{"compound": "cubic Cs3AlF6", "system": "under uniaxial strain of +2% in the [111] direction", "measured": "unstrained Cs3AlF6 (Fm-3m): volume 20.26 Å³/atom (diffraction)", "method": "r2SCAN", "average volume per atom [Å^3/atom]": 19.9}
{"compound": "Nb4N5", "space_group": "I4/m", "system": "-1.5% biaxial strain in the (100) plane", "measured": "unstrained Nb4N5 (I4/m): volume 11.28 Å³/atom (diffraction)", "method": "PBE", "average volume per atom [Å^3/atom]": 11.1}
{"compound": "PbGe", "space_group": "I-4m2", "method": "PBE", "mean density of states in a window of roughly ±0.2 eV centred on E_F [states/eV per atom]": 0.540, "mean carrier speed at the Fermi energy [10⁵ m/s]": 11.30}
{"compound": "Sr2ZrRuO6", "space_group": "No. 12", "system": "under uniaxial strain of -0.8% in the [001] direction", "method": "PBE", "magnetization M [μB/atom]": 0.20}